When a (001) slab of ZrTa2C3 (I4/mmm, No. 139) (20.3-Å-thick slab) is calculated with GGA-PBEsol, the surface energy is 1.89 J/m².
When InSe (layered, R3m) is measured, the electron affinity is 4.45 eV (few layers). When an ultrathin sheet of beta-InSe (P63/mmc, No. 194) (3-layer) is calculated with LDA, the electron affinity is 5.09 eV.
When a (100) slab of NbW (Cmmm, No. 65) (8.0-Å-thick slab) is calculated with GGA-PBE, the work function is 3.81 eV.
When Ge substituting for In (site 1 of 2) in InGaAlN3 (Cm) (1 in 6) is calculated with SCAN, the computed widest gap near the Fermi level is 1.568 eV and the computed gap between filled and empty levels is 0.000 eV.
When Sb substituting for Ge (next to 3 Ni and 3 Pt) in Pt3Ni4Ge3Si (P3m1) (11.1% Sb) is calculated with GGA-PBEsol, the density of states within about 0.4 eV of the Fermi level is 0.379 states/eV per atom.
When MnFe2Co (P4mm, No. 99) is calculated with GGA-PBE, the lattice constant a is 2.835 Å, the lattice constant c is 5.698 Å, the density is 8.180 g/cm³, the mean distance to the nearest neighbour is 2.448 Å and the shortest distance between two atoms is 2.440 Å.
When ScGaO3 (C2/m, No. 12) is calculated with GGA-PBE, the formation energy is -2.71 eV per atom.
In experiments on bulk ZnSe0.5Te0.5 (alloy, F-43m), the band gap is 2.3 eV. We ran PBE+D3 on a (11-20) slab of ordered ZnSe0.5Te0.5 (P3m1, No. 156) (8.4-Å-thick slab) and found that its computed band gap is 1.85 eV.
Measurements on CsCdBr3 (hexagonal, P63/mmc) find a shear modulus of 7.7 GPa (G66 component). We ran rev-vdW-DF2 on cubic CsCdBr3 and found that its shear modulus (Hill average) is 14.18 GPa, its Young's modulus (Hill average) is 36.46 GPa, its elastic constant C11 is 52.95 GPa, its elastic constant C12 is 16.04 GPa, its elastic constant C44 is 11.88 GPa and its Poisson's ratio (Hill average) is 0.286.
When Cu at the Ni position in Li4NiHg2Sn (R3m, No. 160) (substitution level 1/4) is calculated with GGA-PBEsol, the substitution energy is -0.04 eV.
We ran GGA-PBE on the (11-20) surface of InGaAsSb (R3m) (4.3 Å film) (remark: doubtful: it includes the strain energy of another functional's geometry) and found that its surface energy is 0.22 J/m².
We ran rigid-ion Morse (force field) on a (010) slab of ordered Sr0.25Ca0.75O (C2/m, No. 12) (6.9-Å-thick slab) and found that its surface energy is 1.32 J/m².
When a (110) film of Si2N2O (about 9 Å thick) is calculated with GGA-PBEsol, the ionization energy is 6.74 eV.
When Se substituting for Cl in Ac2O2BrCl (P4mm) (1 in 4) is calculated with GGA-PBEsol, the substitution energy is 3.08 eV.
We ran GGA-PBEsol on the (11-20) surface of Li4PCl (R-3m) (6.3 Å film) and found that its electron affinity is 2.81 eV.
We ran GGA-PBE on a (100) slab of Ni3IrGe2Si2 (I4mm, No. 107) (11.6-Å-thick slab) and found that its density of states within about 0.2 eV of the Fermi level is 0.406 states/eV per atom.